DFT results

Experimentally, TiO2 (anatase, I41/amd) has a band gap of 3.2 eV. At the r²SCAN level, TiO2 (P4_2/nmc, tetragonal) shows a computed bandgap energy of 2.9 eV. At the PBE level, BiAgCs2IBr5 (I4mm, tetragonal) (under 6 GPa) shows a V/N of 33 Å3/atom. At the PBE+U level, NiCr2Cu3O6 (C2/m, monoclinic) shows a maximum spin magnetic moment on a single atom of 2.950 Bohr magnetons. Measurements on CuBr (P63mc) find a volume of 23.77 Å³/atom (diffraction). At the PBE+D3(BJ) level, wurtzite CuBr shows a V/N of 22 Å3/atom. According to LDA, Sc2O2Se (I4/mmm, tetragonal) has a heat of formation of -3.2 eV per atom. Experimentally, ZnO (P63mc) has a highest zone-centre phonon of 551.7 cm⁻¹ (single crystal, 10 K, inelastic neutron scattering). At the r²SCAN level, B3 ZnO (remark: doubtful; without LO-TO splitting) shows a maximum zone-center phonon frequency (no LO-TO splitting) of 399 cm⁻¹. At the LDA level, SnGa2Ti2Ge (P4mm, tetragonal) (-0.5% uniaxial strain parallel to [110]) shows a N(E) within ~0.2 eV of E_F of 0.644 states/eV per atom. In experiments on AgAsO3 (Pca21), the volume is 13.57 Å³/atom (diffraction). At the r²SCAN level, AgAsO3 (R3m) shows a V/N of 14 Å3/atom. According to r2SCAN+rVV10, Pt5S7Se3 (P3m1, trigonal) (P3m1 atomic arrangement with 20% mixed pairs) (remark: doubtful: it includes the strain energy of another functional's geometry) has a heat of formation of -0.5 eV per atom. According to PBE, SnSi5Ge6 (Pm, monoclinic) has a V/N of 23 Å3/atom. At the LDA level, half-Heusler SnPtTh (remark: doubtful: it includes the strain energy of another functional's geometry) shows a heat of formation of -1.1 eV per atom. According to PBE, NbTaLi2O6 (R3, rhombohedral) (biaxially strained by +2.4% in the (0001) plane) has a strain energy of 11.66 meV atom⁻¹ and an average in-plane stress (tensile positive) of 6.902 GPa. At the PBEsol level, AlCu (P4/mmm) (+1% biaxial strain in the (110) plane) shows a N(E) within ~0.2 eV of E_F of 0.316 states/eV per atom, an average Fermi velocity of 9.870 10⁵ m/s, a strain energy of 2.281 meV atom⁻¹ and an average in-plane stress (tensile positive) of 2.536 GPa. At the rev-vdW-DF2 level, Sb2B3As5 (Fmm2, orthorhombic) (under 0.5 GPa) shows a lattice constant b of 19.41 Å, a density ρ of 5.617 g/cc, a mean NN distance of 2.168 Å and a mean distance d_avg of the 8 nearest atoms from the Sb site of 2.937 Å. At the PBE level, Ru2RbGe2 (Fddd, orthorhombic) ((100) in-plane biaxial strain of +2%, no out-of-plane cell relaxation) (remark: doubtful) shows a N(E) within ~0.2 eV of E_F of 0.543 states/eV per atom. At the PBE level, a 2D sheet of FeMnTe2 (uniaxially strained in-plane by -1%, normal to a shortest lattice vector) shows a magnetization M of 0.9 μB/atom. According to AM05, Sr2TiBiO6 (Fm-3m) has a computed bandgap energy of 0.0 eV. According to PBE0, In2Al2PBi3 (Pmm2, orthorhombic) (biaxially strained by +2.4% in the (010) plane) has a computed bandgap energy of 0.0 eV. According to rVV10, FeTiCl6 (R3, rhombohedral) has a magnetization M of 0.5 μB/atom. At the PBE level, AlSc2N3 (Immm, orthorhombic) shows a heat of formation of -1.6 eV per atom. According to r²SCAN, Ti2Si3C3Sn2 (R3m, rhombohedral) has a heat of formation of 0.3 eV per atom. When ZrO2 (phase not stated) is measured, the band gap is 5.8 eV. At the PBEsol level, cotunnite-type ZrO2 (Pnma) shows a computed bandgap energy of 2.8 eV. At the PBEsol+D3(BJ) level, Si2N2O (Cmc21) (-2.4% biaxial strain in the (001) plane, other dimensions held) shows a hole effective mass (harmonic mean over directions) of 1.690 mₑ, a strain energy of 11.08 meV atom⁻¹ and an average in-plane stress (tensile positive) of -6.207 GPa. According to GW (G0W0@PBE), W2SSe3 (P3m1, trigonal) (-1.5% uniaxial strain parallel to [1-100]) has a computed bandgap energy of 1.3 eV.